{"formula": "KN3", "sg": "R-3m", "xc": "DFT (PBEsol)", "mean atomic volume [Å3/atom]": 20.0, "experimental value": "KN3 (I4/mcm): volume 16.62 Å³/atom (diffraction)"}
{"formula": "MoTi3C4", "sg": "I4/mmm", "xc": "r2SCAN+SOC", "mean atomic volume [Å3/atom]": 10.1}